GGA-PBE gives the (110) surface of B20 NiSi in P213 (9.5 Å film) an electron work function of 4.7 eV. As measured, NiSi (Pnma) has a work function of 4.82 eV.
vdW-DF-cx predicts that an atomically thin sheet of rhombohedral TaS$_{2}$ in R$\bar{3}$m (4-layer) has an electron work function of 5.2 eV. In the lab, TaS2 (P63/mmc) shows a work function of 5.6 eV.
GGA-PBEsol predicts that the (100) surface plane of orthorhombic NiTiSi in Pnma (film 9.2 angstroms in thickness) has an electron work function of 4.6 eV.
optB88-vdW predicts that the (10$\bar{1}$0) surface plane of trigonal MoTaN$_{2}$ in P$\bar{3}$m1 (film 5.0 angstroms in thickness) has an electron work function of 4.8 eV.
GGA-PBEsol predicts that the (110) surface plane of bcc Ta (film 7.0 angstroms in thickness) has an electron work function of 4.9 eV. Measurements on it find a work function of 4.75 eV (single crystal, (110) face, thermionic emission).
PBE+D3(BJ) gives an atomically thin sheet of tetragonal CuSnO$_{2}$ in P4mm (3-layer) (remark: doubtful) an electron work function of 5.1 eV.
rVV10 predicts that the (100) surface plane of orthorhombic NiPtSi$_{2}$ in Pmn2$_{1}$ (film 5.2 angstroms in thickness) has an electron work function of 4.8 eV.
GGA-PBE gives the (110) surface plane of CsCl-type RhMg (film 11.0 angstroms in thickness) an electron work function of 4.3 eV.
DFT-LDA predicts that the (001) surface plane of tetragonal CoFe$_{4}$ in I4/mmm (film 14.1 angstroms in thickness) has an electron work function of 4.3 eV.
GGA-PBEsol predicts that the (001) surface of B20 CoSi in P213 (8.8 Å film) has an electron work function of 4.6 eV. Measurements on CoSi (P213) find a work function of 4.87 eV (polycrystal).
GGA-PBE gives the (10$\bar{1}$0) surface plane of trigonal Sn$_{2}$ZnPt in P$\bar{3}$m1 (film 7.6 angstroms in thickness) an electron work function of 4.2 eV.
GGA-PBE gives the (11$\bar{2}$0) surface plane of rhombohedral GaCuTe$_{2}$ in R$\bar{3}$m (film 8.1 angstroms in thickness) an electron work function of 4.8 eV.